NbFeNaO₄ [#95] was studied in DFT-r2SCAN, where its magnetization M equals 0.00 Bohr magnetons per atom.
An isolated sheet of ZrHfS₄ was studied in DFT-PBE, where its ionization potential equals 6.47 eV.
VKRb₂O₈ [#121] was studied in MACE-MPA-0 (machine-learned potential) (remark: without LO-TO splitting), where its top zone-centre optical mode equals 883 cm^-1.
When Si (diamond, Fd-3m) is measured, the highest zone-centre phonon is 521 cm⁻¹ (Raman scattering). R8 Si [R-3] was studied in DFT-PBE (remark: without LO-TO splitting), where its top zone-centre optical mode equals 470 cm^-1.
Within DFT-PBE, W7Mo [C2/m] (-0.8% uniaxial strain along [010]) is found to have a volume per atom of 16.0 Å³ per atom.
germanium diselenide [#122] was studied in DFT-PBE, where its Debye temperature Θ_D from the average sound velocity equals 164.0 K.
Within DFT-PBE, RuSi₂ [#225] is found to have a volume per atom of 15.2 Å³ per atom.
When CoB (Pnma) is measured, the volume is 7.86 Å³/atom (diffraction). cobalt monoboride [#62] was studied in PET-OMAD-S (machine-learned potential), where its volume per atom equals 7.5 Å³ per atom.
Within PET-OMAD-S (machine-learned potential), BaCaW2O8 [I-4] (-1.5% biaxial strain in the (001) plane, other dimensions held) is found to have a total energy per atom referenced to zero strain of 3.773 meV atom⁻¹ and a direction-averaged in-plane stress σ_ip (positive for tension) of -2.866 GPa.
Within vdW-DF-cx, AlFeLa₂O₆ [#123] (at 20 gigapascals) (remark: doubtful) is found to have a maximum local spin moment of 1.424 Bohr magnetons.
Pb₄MgS₃Se₂ [#8] ([001]–[010] shear strain: +3%) was studied in DFT-PBE, where its effective mass of electrons equals 0.22 m0.
Ni₇Co₂Fe₂Mn [#47] ((001)-plane biaxial strain: -2%) was studied in PET-OMat-S (machine-learned potential), where its volume per atom equals 10.9 Å³ per atom.
BaTiTe2H2 [Pmm2] (+0.75% biaxial strain in the (100) plane) was studied in DFT-PBE (remark: without LO-TO splitting), where its top zone-centre optical mode equals 1280 cm^-1.
Within DFT (LDA), Ge₅Se₄Te [#12] (remark: doubtful: the gap is so narrow that the bands may be crossed or inverted) is found to have a calculated energy gap of 0.07 eV.
Within DFT-PBE, WNbC [#156] (-1% uniaxial deformation along [112̄0]) is found to have a calculated energy gap of 0.00 eV.
Within PBE+U, K2Ta4Cr2O13 [C2/m] is found to have a maximum local spin moment of 3.730 Bohr magnetons.
When C (Fd-3m) is measured, the smallest direct gap is 7.3 eV (diamond). carbon [#227] was studied in DFT-PBE, where its calculated direct gap E_g,dir equals 5.582 eV.
Within rev-vdW-DF2, VNbRu₂N₄ [#8] ((001)-plane biaxial strain: -1.2%) is found to have a density of states within about 0.2 eV of the Fermi energy of 0.498 states/eV per atom.
BiLiO₂ [#166] was studied in DFT-PBE, where its calculated density equals 7.438 g/cm^3, its average distance from each atom to its closest neighbor equals 2.392 Å, its cell length a equals 3.472 Å, its lattice constant c equals 15.91 Å and its avg. NN distance at the Bi site (6 neighbors) equals 2.427 Å.
SnNiPF [P4/mmm] was studied in DFT-PBE, where its volume per atom equals 17.4 Å³ per atom.
Within DFT (LDA), Fe4CSi3 [R3] is found to have a calculated density of 6.699 g/cm^3, an average distance from each atom to its closest neighbor of 2.058 Å, a cell length a of 6.239 Å, a lattice constant c of 7.052 Å and an avg. NN distance at the C site (13 neighbors) of 2.472 Å.
In the lab, PbSe (Fm-3m) shows a smallest direct gap of 0.29 eV (rocksalt, 300 K, direct). Within GW (G0W0@PBE), rock-salt PbSe [Fm-3m] is found to have a calculated direct gap E_g,dir of 0.606 eV.
Measurements on unstrained RbAu (Pm-3m) find a volume of 34.64 Å³/atom (diffraction). Within DFT-r2SCAN, rubidium auride [#221] ((001)-plane biaxial strain: -1.5%) is found to have a volume per atom of 33.9 Å³ per atom.
Within rev-vdW-DF2, AlBN₂ [#59] (at 6 gigapascals) is found to have a lowest optical-branch frequency at the BZ center (negative for an imaginary mode) of -382.1 cm^-1.
Cu3ZnS4 [P3m1] was studied in DFT-r2SCAN, where its volume per atom equals 17.8 Å³ per atom.
Co3V2Si4 [P-3m1] was studied in DFT-PBEsol, where its cell length a equals 3.742 Å, its lattice constant c equals 9.607 Å, its calculated density equals 5.574 g/cm^3 and its average distance from each atom to its closest neighbor equals 2.299 Å.
Within r²SCAN+rVV10, As₂Te₂S [#160] is found to have an effective mass of electrons of 0.10 m0.
Within DFT-PBEsol, Sc2GaN3 [P-6m2] is found to have a volume per atom of 12.4 Å³ per atom.
When RuO2 (P42/mnm) is measured, the volume is 10.45 Å³/atom (diffraction). ruthenium dioxide [#136] was studied in DFT-r2SCAN, where its volume per atom equals 10.4 Å³ per atom.
Within PBE+D3(BJ), beta-indium monoselenide [#194] is found to have a shear modulus (VRH average) of 14.69 GPa, an E_Hill of 37.49 GPa, a C11 of 64.07 GPa, a C12 of 21.34 GPa and a C13 of 12.67 GPa.
Sc [R-3m] (+2% biaxial strain in the (0001) plane) was studied in DFT-r2SCAN, where its density of states within about 0.2 eV of the Fermi energy equals 1.783 states/eV per atom and its mean Fermi velocity ⟨v_F⟩ equals 2.302 10⁵ m/s.
Within DFT (LDA), 1T-niobium diselenide is found to have a density of states within about 0.2 eV of the Fermi energy of 0.638 states/eV per atom and a mean Fermi velocity ⟨v_F⟩ of 4.364 10⁵ m/s.